Simulation summary

formula & space group & case & functional & result & measured \\
\hline
Mo2RhNi & Pmmn & +1.5% biaxial strain in the (001) plane & r²SCAN & lattice constant a 4.419 Å; lattice constant b 5.388 Å; lattice constant c 4.704 Å; density 10.48 g/cm³; mean distance to the nearest neighbour 2.641 Å; shortest distance from Rh to its first shell of neighbours 2.672 Å & - \\
glaserite-type K3ErV2O8 & P-3m1 & - & PBEsol & lattice constant a 5.877 Å; lattice constant c 7.501 Å; density 3.807 g/cm³; mean distance to the nearest neighbour 1.948 Å & a = 5.88, c = 7.604 Å (single crystal, 293 K, single-crystal X-ray diffraction) \\
Co4Pt4Ni & I4/mmm & - & PBEsol & lattice constant a 7.923 Å; lattice constant c 3.638 Å; density 15.63 g/cm³; mean distance to the nearest neighbour 2.521 Å & - \\
CrAs2 & Pnnm & spins parallel & PBEsol & lattice constant a 5.368 Å; lattice constant b 6.216 Å; lattice constant c 3.008 Å; density 6.678 g/cm³; mean distance to the nearest neighbour 2.444 Å & - \\
Cd7Se6Te & R3m & - & r²SCAN & lattice constant a 4.383 Å; lattice constant c 75.14 Å; density 5.533 g/cm³; mean distance to the nearest neighbour 2.667 Å & - \\
SrCaY4O8 & F-43m & - & HSE06 & lattice constant a 9.677 Å; density 4.480 g/cm³; mean distance to the nearest neighbour 2.286 Å & - \\
TaRhNi2 & P4/mmm & - & r²SCAN & lattice constant a 3.694 Å; lattice constant c 3.771 Å; density 12.95 g/cm³; mean distance to the nearest neighbour 2.612 Å & - \\
Ni6AlTe2 & I4mm & - & r²SCAN & lattice constant a 3.703 Å; lattice constant c 18.81 Å; density 8.169 g/cm³; mean distance to the nearest neighbour 2.485 Å & - \\
C12H30I4N2 & C2/m & - & r²SCAN & lattice constant a 26.05 Å; density 2.031 g/cm³; mean distance to the nearest neighbour 1.264 Å; β of the conventional cell 96.48 °; shortest distance from N to its first shell of neighbours 1.495 Å; longest distance from N to its first shell of neighbours 1.514 Å & a = 25.963, b = 7.559, c = 5.826 Å (single crystal, 295 K, single-crystal X-ray diffraction, on the paper's own axes) \\
Bi2OS2 & P4/nmm & at 4 GPa & HSE06+D3 & lattice constant a 3.888 Å; lattice constant c 13.51 Å; density 8.096 g/cm³; mean distance to the nearest neighbour 2.463 Å; shortest distance from S to its first shell of neighbours 2.466 Å; longest distance from S to its first shell of neighbours 2.765 Å & Bi2OS2 (tetragonal layered, CeOBiS2 type, P4/nmm) at ambient pressure: a = 3.961, c = 13.802 Å (300 K, synchrotron powder XRD) \\
CsIO3 & R3m & -1.6% biaxial strain in the (0001) plane & r²SCAN & lattice constant a 6.515 Å; lattice constant c 8.178 Å; density 5.101 g/cm³; strain normal to the (0001) plane 1.106 % & unstrained CsIO3 (R3m): a = 6.605, c = 8.087 Å (296 K, diffraction); unstrained CsIO3 (monoclinic): density = 4.85 g/cm³ \\
TiCoRhSi & Cmmm & at 10 GPa & r²SCAN & lattice constant a 5.424 Å; lattice constant b 6.595 Å; lattice constant c 10.84 Å; density 8.148 g/cm³; mean distance to the nearest neighbour 2.515 Å; shortest distance from Si to its first shell of neighbours 2.495 Å & - \\
AgAuSn & F-43m & - & r²SCAN & lattice constant a 6.451 Å; density 10.48 g/cm³; mean distance to the nearest neighbour 2.793 Å & - \\
MgIn2 & I4/mmm & - & PBEsol & lattice constant a 3.294 Å; lattice constant c 13.02 Å; density 5.972 g/cm³; mean distance to the nearest neighbour 3.148 Å; shortest distance from In to its first shell of neighbours 3.148 Å; longest distance from In to its first shell of neighbours 3.294 Å & - \\
Hf11Ru & Immm & -1.2% biaxial strain in the (010) plane & r²SCAN & lattice constant a 4.719 Å; lattice constant b 7.525 Å; lattice constant c 14.28 Å; density 13.52 g/cm³; mean distance to the nearest neighbour 2.855 Å; shortest distance from Ru to its first shell of neighbours 2.683 Å & - \\
Ga3Al5P7As & R3m & - & r²SCAN & lattice constant a 3.882 Å; lattice constant c 76.08 Å; density 3.190 g/cm³; mean distance to the nearest neighbour 2.370 Å & - \\
C6Cl2N2S4 & P2_1/c & - & HSE06+D3 & lattice constant a 3.983 Å; lattice constant b 8.104 Å; lattice constant c 15.63 Å; density 1.984 g/cm³; mean distance to the nearest neighbour 1.481 Å; β of the conventional cell 96.69 ° & a = 3.85, b = 7.958, c = 15.528 Å (293 K, X-ray diffraction, on the paper's own axes) \\
AgC2S2O6F6 & P-1 & - & r²SCAN+D3(BJ) & lattice constant a 4.859 Å; lattice constant b 4.983 Å; lattice constant c 10.82 Å; density 3.008 g/cm³; mean distance to the nearest neighbour 1.440 Å & a = 4.912, b = 5.114, c = 11.033 Å (on the paper's own axes) \\
Sr2Pd3O5 & Cmmm & at 15 GPa & r²SCAN & lattice constant a 4.004 Å; lattice constant b 20.05 Å; lattice constant c 3.142 Å; density 7.565 g/cm³; mean distance to the nearest neighbour 2.101 Å; mean distance from the Sr site to its 8 nearest neighbours 2.551 Å & - \\
C6H14P4O4Te2 & P-1 & +2.4% biaxial strain in the (001) plane & rVV10 & lattice constant a 6.073 Å; lattice constant b 7.786 Å; lattice constant c 9.969 Å; density 2.078 g/cm³; mean distance to the nearest neighbour 1.371 Å; shortest distance from Te to its first shell of neighbours 2.050 Å & - \\
HfZr2Pt4Ge4 & Immm & at 6 GPa & r²SCAN & lattice constant a 4.046 Å; lattice constant b 6.824 Å; lattice constant c 13.25 Å; density 13.00 g/cm³; mean distance to the nearest neighbour 2.552 Å; shortest distance from Zr to its first shell of neighbours 2.902 Å & - \\
MgHg2Be2Se5 & I-4m2 & - & HSE06 & lattice constant a 3.974 Å; lattice constant c 29.59 Å; density 5.959 g/cm³; mean distance to the nearest neighbour 2.438 Å & - \\
NbS2 & P-6m2 & at 3 GPa & r²SCAN+D3(BJ) & lattice constant a 3.295 Å; lattice constant c 6.247 Å; density 4.438 g/cm³; mean distance to the nearest neighbour 2.455 Å; shortest distance from S to its first shell of neighbours 2.455 Å; longest distance from S to its first shell of neighbours 2.455 Å & NbS2 (P-6m2): a = 3.29 Å (film, 1 layer, 30 K, LEED); NbS2 (phase not stated) at ambient pressure: density = 4.4 g/cm³ \\
Ca4SnTe5 & I4/mmm & at 6 GPa & r²SCAN & lattice constant a 4.347 Å; lattice constant c 30.82 Å; density 5.231 g/cm³; mean distance to the nearest neighbour 3.072 Å; shortest distance from Te to its first shell of neighbours 3.070 Å; longest distance from Te to its first shell of neighbours 3.092 Å & - \\
RhGa2Al6 & P-62m & - & r²SCAN & lattice constant a 6.910 Å; lattice constant c 3.531 Å; density 4.597 g/cm³; mean distance to the nearest neighbour 2.555 Å & - \\
AuCl3 & P21/c & at 4 GPa & r²SCAN+D3(BJ) & lattice constant a 6.010 Å; lattice constant b 10.42 Å; lattice constant c 5.889 Å; density 5.756 g/cm³; mean distance to the nearest neighbour 2.278 Å; shortest distance from Au to its first shell of neighbours 2.258 Å & AuCl3 (P21/c): a = 6.57, b = 11.04, c = 6.44 Å (X-ray cell quoted from Acta Cryst. 11, on the paper's own axes); AuCl3 (P21/c) at ambient pressure: density = 4.7 g/cm³ \\
6R-TaSe2 & R3m & +1% biaxial strain in the (0001) plane & r²SCAN+D3(BJ) & lattice constant a 3.501 Å; lattice constant c 37.71 Å; density 8.436 g/cm³; mean distance to the nearest neighbour 2.597 Å; shortest distance from Se to its first shell of neighbours 2.593 Å; longest distance from Se to its first shell of neighbours 2.603 Å & unstrained TaSe2 (6R, R3m): a = 3.46 Å; unstrained TaSe2 (α): density = 8.6 g/cm³ \\
Ti2Ni7 & C2/m & - & PBEsol & lattice constant a 4.473 Å; lattice constant b 7.952 Å; lattice constant c 6.066 Å; density 8.140 g/cm³; mean distance to the nearest neighbour 2.358 Å; β of the conventional cell 106.7 ° & - \\
La4CuPdSn8 & Cm & - & r²SCAN & lattice constant a 9.068 Å; lattice constant b 9.005 Å; lattice constant c 9.587 Å; density 7.315 g/cm³; mean distance to the nearest neighbour 2.868 Å; β of the conventional cell 103.7 ° & - \\
Ti3VMoC5 & Cm & - & r²SCAN & lattice constant a 9.583 Å; lattice constant b 4.297 Å; lattice constant c 6.768 Å; density 5.895 g/cm³; mean distance to the nearest neighbour 2.109 Å; β of the conventional cell 134.9 ° & - \\
La5Zn3 & P6_3/mcm & - & PBEsol & lattice constant a 8.878 Å; lattice constant c 6.627 Å; density 6.540 g/cm³; mean distance to the nearest neighbour 3.127 Å & - \\
ZnInAsSe & R3m & +3% biaxial strain in the (0001) plane & HSE06 & lattice constant a 4.327 Å; lattice constant c 20.05 Å; density 5.118 g/cm³; mean distance to the nearest neighbour 2.533 Å; shortest distance from As to its first shell of neighbours 2.446 Å; longest distance from As to its first shell of neighbours 2.628 Å & - \\